Calculated properties

| Crystal | Symmetry | experiment | Functional | Heat of formation [eV atom⁻¹] |
|---|---|---|---|---|
| LiCuCdSiSe4 | Pc | - | r2SCAN+rVV10 | -0.7 |
| cobalt zinc carbide Co₂₁Zn₂C₆ | Fm3̄m, no. 225 | - | DFT (PBEsol) | 0.0 |
| zinc selenide ZnSe | P3̄m1, no. 164 | ZnSe (F-43m): formation enthalpy -163 kJ/mol | r2SCAN meta-GGA | -0.7 |
| aluminum nitride Al₂N | P3m1, no. 156 | - | r2SCAN meta-GGA | -1.0 |
| Be₂Zn₃Al₅As₅Te₅ | P4̄, no. 81 | - | r2SCAN meta-GGA | -0.5 |
| cubic ZrAl₃ | - | ZrAl3 (I4/mmm): formation enthalpy -206 kJ/mol (at 298 K, by solution calorimetry) | r2SCAN meta-GGA | -0.5 |
| τ-boride Hf₂Co₂₁B₆ | - | - | r2SCAN meta-GGA | -0.2 |
| Sr₁₀Ca₂Ga₄Al₁₀O₃₂Te | I4̄, no. 82 | - | r2SCAN meta-GGA | -3.0 |